DFT results

Task: estimate the DFT-HSE06 result for rhombohedral TiBaO3.
Answer: atomic volume 12.9 Å³ per atom
As measured, it has a volume of 12.84 Å³/atom (diffraction).

Task: estimate the r²SCAN+rVV10 result for tetragonal Al2GaTi (I4/mmm).
Answer: atomic volume 15.5 Å³ per atom

Task: estimate the r²SCAN+D4 result for orthorhombic LiAuO2H2 (Ibam).
Answer: atomic volume 11.0 Å³ per atom

Task: estimate the DFT-r2SCAN result for triclinic KCO3 (P-1).
Answer: atomic volume 15.5 Å³ per atom
Experimentally, KCO3 (P21/c) has a volume of 14.96 Å³/atom (diffraction).

Q: What does DFT-r2SCAN give for rhombohedral HfMgF6 (R-3)?
A: The atomic volume is 15.0 Å³ per atom.

Task: estimate the r²SCAN+rVV10 result for cubic Nd4N3S (Pm-3m).
Answer: atomic volume 18.8 Å³ per atom

Task: estimate the DFT-PBEsol result for trigonal SiAsH (P3m1).
Answer: atomic volume 19.5 Å³ per atom

Q: What does r²SCAN+rVV10 give for monoclinic SnI2 (C2/m)?
A: The atomic volume is 38.4 Å³ per atom.